ordered Sn₀.₂₅Ge₀.₇₅S [Pm]; DFT-PBE; calculated energy band gap 0.95 eV; vs measured: Sn0.25Ge0.75S (Pnma): band gap = 1.4 eV (nanostructure, diffuse reflectance)
PbSiGe₂ [Pm], P1 ordering, 67% unlike pairs; DFT-PBEsol; calculated energy band gap 0.00 eV